{"compound": "BaIr₂GeSi", "space_group": "P4/nmm", "method": "r²SCAN", "calculated band gap [eV]": 0.00}
{"compound": "Ga₃SbO₆F₂", "space_group": "P-31c", "method": "rev-vdW-DF2", "E_form [eV atom⁻¹]": -1.89}
{"compound": "Mg3Co4Al8", "space_group": "Fm-3m", "system": "neutral Co vacancy", "method": "r²SCAN", "total magnetic moment change ΔM upon vacancy formation [Bohr magnetons]": -2.15}
{"compound": "ScGe₂", "space_group": "Cmcm", "system": "(130) slab", "method": "r²SCAN", "surface energy γ [J/m²]": 1.07}
{"compound": "Lu₂ScSiC", "space_group": "Cmcm", "system": "neutral C vacancy (VC)", "method": "r²SCAN", "energy to create a vacancy of the most electronegative constituent [eV]": 1.83, "total magnetic moment change ΔM upon vacancy formation [Bohr magnetons]": 0.00}
{"compound": "AlVO₄", "space_group": "P-1", "method": "HSE06", "calculated band gap [eV]": 4.72}
{"compound": "AlSn₂NbO₆", "space_group": "R3", "method": "r2SCANh", "calculated Eg (direct) [eV]": 2.97, "calculated Eg^SOC [eV]": 2.60, "mass per unit volume [g/cc]": 4.66, "energy relative to competing phases [meV per atom]": 58}
{"compound": "Li₂Sn₃O₇", "space_group": "P-1", "method": "G0W0 with spin-orbit coupling", "calculated band gap [eV]": 4.73}
{"compound": "GaAlN₂", "space_group": "Pmc2₁", "method": "HSE06", "calculated Eg (direct) [eV]": 4.38, "calculated Eg^SOC [eV]": 4.38, "mass per unit volume [g/cc]": 4.76, "energy relative to competing phases [meV per atom]": 3}
{"compound": "Tl₂CuVTe₄", "space_group": "Fddd", "method": "r²SCAN", "optical dielectric constant calculated with r2SCAN": 12.19}
{"compound": "K₄Ti₃Cl₁₀", "space_group": "P2₁/c", "method": "r2SCAN+U", "bulk modulus B [GPa]": 17}
{"compound": "CsC₅", "space_group": "Cmmm", "system": "(001) slab", "method": "r2SCAN+rVV10", "surface energy γ [J/m²]": 0.18}
{"compound": "Hg₅Ga₂Se₈", "space_group": "P-4", "method": "HSE06", "calculated band gap [eV]": 1.01}
{"compound": "Zn₂RhV₃O₈", "space_group": "R-3m", "method": "r²SCAN", "V/N [A^3/atom]": 10.7}
{"compound": "CuHgZnAlTe4", "space_group": "I-4", "system": "(103) surface", "method": "r2SCAN+rVV10", "surface energy γ [J/m²]": 0.52}
{"compound": "Cu₂MoO₄", "space_group": "I4₁/amd", "method": "r2SCAN+U", "shear modulus G [GPa]": 8, "Young's modulus E [GPa]": 23}
{"compound": "Li2PbMgSn2O8", "space_group": "P43212", "method": "r²SCAN", "E_form [eV atom⁻¹]": -1.91}
{"compound": "Bi₄Ti₉O₁₈", "space_group": "Pmmm", "method": "r²SCAN", "E_form [eV atom⁻¹]": -2.83}
{"compound": "titanite-type CaSi₂O₅", "method": "r²SCAN", "V/N [A^3/atom]": 10.0, "expt.": "volume = 10.00 Å³/atom (diffraction)"}
{"compound": "Ca₂MgPd₁₃Si₂", "space_group": "I4mm", "system": "(118) slab", "method": "r²SCAN", "surface energy γ [J/m²]": 1.41}
{"compound": "Mg₃Zn₁₂GeF₃₂", "space_group": "Cmmm", "system": "(010) slab", "method": "r2SCAN+rVV10", "surface energy γ [J/m²]": 0.69}
{"compound": "Cs6WO4TeF2", "space_group": "F-43m", "method": "r2SCAN+rVV10", "shear modulus G [GPa]": 11, "Young's modulus E [GPa]": 28}
{"compound": "Li₃VO₄", "space_group": "Pmn2₁", "method": "r2SCAN+U", "mass per unit volume [g/cc]": 2.69, "energy relative to competing phases [meV per atom]": -152}
{"compound": "NaCeZr₂N₄", "space_group": "R-3m", "method": "PBEsol", "calculated band gap [eV]": 0.00}